DFT results

Compound & Symmetry & System & Theory & Remark & Calculated energy gap [eV] & expt. \\
\hline
CoPtSe4 & P2/m & - & sX-LDA & - & 0.0 & - \\
Cd2Zn3SSe4 & R3m & - & r²SCAN+rVV10 & - & 1.3 & - \\
rock salt tin arsenide & - & - & PBEsol+SOC & - & 0.0 & - \\
MgMnNi4Au2N2 & I4/mmm & -1% biaxial strain in the (100) plane & HSE06 & not the ground state & 0.0 & - \\
Ag$_2$FeBr$_4$ & Cmmm & - & PBEsol+SOC & - & 0.0 & - \\
HfTiV$_4$ & F-43m & - & HSE06 & - & 0.0 & - \\
Cd$_4$Cu$_4$S$_7$Se & P3m1 & - & HSE06 & - & 0.0 & - \\
Ti6O & P-31m & +2.4% uniaxial strain along [0001] & HSE06 & - & 0.0 & - \\
CsTlCu$_2$Br$_3$Cl & P1 & biaxially strained by -1.2% in the (001) plane & HSE06 & - & 3.9 & - \\
B20 RuGe & P213 & -3% uniaxial strain along [001] & SOGGA & - & 0.0 & unstrained RuGe (B20 cubic, P213): band gap = 0.15 eV (ceramic, electrical resistivity) \\
Re$_4$S$_4$Te$_3$Se & R3m & biaxially strained by -0.5% in the (0001) plane & r2SCAN & doubtful: the gap is so narrow that the bands may be crossed or inverted & 0.1 & - \\
AlIn$_3$P$_4$ & P-43m & - & r2SCAN & - & 1.7 & AlIn3P4 (alloy, P63mc): band gap = 2.05 eV (nanostructure, 300 K, cathodoluminescence) \\
L12 Pd$_3$Sn & Pm-3m & biaxially strained by +3.6% in the (001) plane & HSE06 & - & 0.0 & - \\
Sc$_2$TeS & P6$_3$/mmc & biaxially strained by -3.6% in the (0001) plane & LDA & - & 0.0 & - \\
CsRbH4N2 & Pm & - & r2SCAN & - & 2.5 & - \\
Ga$_5$AlP$_4$As$_2$ & P3m1 & - & LDA (VWN) & - & 0.4 & - \\